[SevenNet-l3i5 (machine-learned potential)] ordered FeAl0.5Ga0.5Ge (space group P4mm, No. 99): volume = 14.6 Å³ per atom
[optPBE-vdW] Ti4CuGaN2 (space group P-6m2, No. 187): volume = 13.0 Å³ per atom
[DFT (PBEsol)] HfHgS2 (space group R-3m): volume = 25.4 Å³ per atom
[TM] Sc2Te (space group P4/nmm, No. 129): volume = 24.9 Å³ per atom
[DFT (PBEsol)] PbSiO4 (space group I-4, No. 82): volume = 18.0 Å³ per atom
[DFT (PBEsol)] Sc6RhP2 (space group P-62m, No. 189): volume = 18.6 Å³ per atom
[r2SCAN+D3(BJ)] ZrHf2SSe5 (space group P3m1, No. 156): volume = 24.8 Å³ per atom
[r2SCAN+rVV10] trigonal Se (space group P3121): volume = 26.8 Å³ per atom [measured: volume 27.10 Å³/atom (diffraction)]